Computed values

| Formula | Space group | System | Theory | Result | experimental value |
|---|---|---|---|---|---|
| ordered Sr0.75Ca0.25S | P4/mmm | - | DFT (PBEsol) | a-axis lattice constant 4.178 Å; lattice constant c 11.79 Å; calculated density 3.479 g/cc; mean nearest-neighbour distance 2.904 Å | - |
| C7H9NO2S | P1 | - | r2SCAN+D3(BJ) | a-axis lattice constant 5.007 Å; unit cell dimension b 8.175 Å; lattice constant c 9.680 Å; calculated density 1.506 g/cc; mean nearest-neighbour distance 1.160 Å | a = 5.156, b = 8.325, c = 9.858 Å (single crystal, 295 K, single-crystal X-ray diffraction, on the paper's own axes) |
| CuAlTe2 | Pm | - | rev-vdW-DF2 | a-axis lattice constant 4.113 Å; unit cell dimension b 4.105 Å; lattice constant c 6.208 Å; calculated density 5.479 g/cc; mean nearest-neighbour distance 2.658 Å; lattice angle β of the conventional cell 91.03 degrees | CuAlTe2 (chalcopyrite, I-42d): density 5.47 g/cm³ (298 K) |
| Ga7P6Sb | R3m | - | r2SCAN meta-GGA | a-axis lattice constant 3.921 Å; lattice constant c 67.41 Å; calculated density 4.416 g/cc; mean nearest-neighbour distance 2.374 Å | - |
| hexagonal Gd2O3 | P-3m1 | -0.8% equibiaxial strain in (11-20) | DFT (PBEsol) | a-axis lattice constant 3.691 Å; lattice constant c 5.787 Å; calculated density 8.747 g/cc; mean nearest-neighbour distance 2.292 Å; d_min(Gd–first shell) 2.227 Å; distance from gadolinium to the furthest atom in its first coordination sphere 2.584 Å | unstrained Gd2O3 (Ia-3): density 7630 kg/m³ |
| VCo2Si3 | R3m | uniaxial [0001] strain of +1% | r2SCAN meta-GGA | a-axis lattice constant 3.733 Å; lattice constant c 19.25 Å; calculated density 5.425 g/cc; mean nearest-neighbour distance 2.308 Å; d_min(Si–first shell) 2.308 Å; distance from silicon to the furthest atom in its first coordination sphere 2.750 Å | - |
| Ti6O | P-31m | uniaxial [0001] strain of +1% | r2SCAN meta-GGA | a-axis lattice constant 5.092 Å; lattice constant c 4.774 Å; calculated density 4.696 g/cc; mean nearest-neighbour distance 2.092 Å; d_min(Ti–first shell) 2.092 Å; distance from titanium to the furthest atom in its first coordination sphere 2.092 Å | unstrained Ti6O (P-31m): a = 5.13, c = 4.74 Å (diffraction) |
| CoIr3Ge2 | P-6m2 | at 6 GPa | r2SCAN meta-GGA | a-axis lattice constant 4.133 Å; lattice constant c 5.437 Å; calculated density 16.12 g/cc; mean nearest-neighbour distance 2.465 Å; d_min(Ge–first shell) 2.386 Å; distance from germanium to the furthest atom in its first coordination sphere 2.386 Å | - |
| ZrTa3Pt2Ge4 | Cm | -1% uniaxial strain along [001] | r2SCAN meta-GGA | a-axis lattice constant 10.54 Å; unit cell dimension b 3.731 Å; lattice constant c 9.632 Å; calculated density 13.00 g/cc; mean nearest-neighbour distance 2.548 Å; d_min(Ge–first shell) 2.394 Å | - |
| tetragonal CHN | I4mm | - | HSE06+D3 | a-axis lattice constant 4.424 Å; lattice constant c 4.251 Å; calculated density 1.079 g/cc; mean nearest-neighbour distance 1.105 Å; d_min(H–first shell) 1.083 Å; distance from hydrogen to the furthest atom in its first coordination sphere 1.083 Å | a = 4.63, c = 4.34 Å (phase I (tetragonal, high-temperature), diffraction) |
| NaBa2Fe2N3 | C2/c | - | r2SCAN meta-GGA | a-axis lattice constant 6.786 Å; unit cell dimension b 11.85 Å; lattice constant c 7.222 Å; calculated density 5.165 g/cc; mean nearest-neighbour distance 2.145 Å; lattice angle β of the conventional cell 90.05 degrees | - |
| Sc2TaC2 | C2/c | -1% equibiaxial strain in (001) | r2SCAN meta-GGA | a-axis lattice constant 5.530 Å; unit cell dimension b 9.676 Å; lattice constant c 5.617 Å; calculated density 6.836 g/cc; mean nearest-neighbour distance 2.174 Å; d_min(C–first shell) 2.079 Å | - |
| La4FeCuCo2Ge8 | Cm | -1.5% equibiaxial strain in (001) | r2SCAN meta-GGA | a-axis lattice constant 8.536 Å; unit cell dimension b 8.359 Å; lattice constant c 8.834 Å; calculated density 7.460 g/cc; mean nearest-neighbour distance 2.558 Å; d_min(La–first shell) 3.145 Å | - |
| ZrNiSi3 | Cmmm | at 6 GPa | r2SCAN meta-GGA | a-axis lattice constant 3.839 Å; unit cell dimension b 20.08 Å; lattice constant c 3.742 Å; calculated density 5.394 g/cc; mean nearest-neighbour distance 2.305 Å; d_min(Si–first shell) 2.144 Å | - |
| BaMnAlIn2 | P4/mmm | - | DFT (PBEsol) | a-axis lattice constant 5.032 Å; lattice constant c 4.772 Å; calculated density 6.169 g/cc; mean nearest-neighbour distance 2.654 Å | - |
| Sn5C4O | Immm | -3% biaxial strain in the (001) plane | r2SCAN meta-GGA | a-axis lattice constant 3.319 Å; unit cell dimension b 4.566 Å; lattice constant c 17.60 Å; calculated density 8.187 g/cc; mean nearest-neighbour distance 2.290 Å; d_min(C–first shell) 2.283 Å | - |